Simulation summary

DFT-LDA gives spinel CdAl2O4 (Fd-3m) a volume of 10.2 Å^3/atom.

SOGGA predicts that Nb$_3$Mo (P4/mmm) has a volume of 16.7 Å^3/atom.

PET-MAD-S 1.6+D3(BJ) (machine-learned potential) gives ordered In$_{0.25}$Ga$_{0.75}$SeTe (P1) a volume of 27.9 Å^3/atom.

HSE06 hybrid DFT predicts that YTlSeTe (P-6m2) has a volume of 31.9 Å^3/atom.

OFR2 gives Y$_6$AgAuZn$_4$ (I4/mmm) a volume of 22.2 Å^3/atom.

PET-OMat-S (machine-learned potential) predicts that La$_2$PdAs (Cmcm) has a volume of 28.2 Å^3/atom.

DFT (PBEsol) predicts that RaNa$_2$SiS$_4$ (I-42m) has a volume of 24.7 Å^3/atom.

HSE12s+SOC gives In$_6$BiSb$_2$Se$_3$ (C2/m) a volume of 26.8 Å^3/atom.

DFT (PBEsol) gives C40 VSi2 (P6222) a volume of 12.5 Å^3/atom. As measured, it has a volume of 12.82 Å³/atom (diffraction).

DFT (PBEsol) gives CaIrGa$_4$ (Pmma) a volume of 18.0 Å^3/atom.

DFT-LDA gives ordered HgSe$_{0.125}$S$_{0.375}$Te$_{0.5}$ (C2) a volume of 29.4 Å^3/atom.

r2SCAN meta-GGA gives Sr2CdAs2 (Cmc21) a volume of 29.0 Å^3/atom. Experiment gives it a volume of 28.52 Å³/atom (150 K, diffraction).